brenkite (Ca2(CO3)F2): calculated and measured properties

Density. Calculations give 3.17 g/cm³ with r²SCAN and 3.23 g/cm³ with r2SCAN+rVV10. In the lab it is 3.1 g/cm³ (brenkite, specific gravity) and 3.126 g/cm³ (brenkite, calculated from X-ray cell).

Volume. Calculations give 11.46 Å³/atom with r2SCAN+rVV10 and 11.65 Å³/atom with r²SCAN. Measurements give 11.82 Å³/atom (diffraction).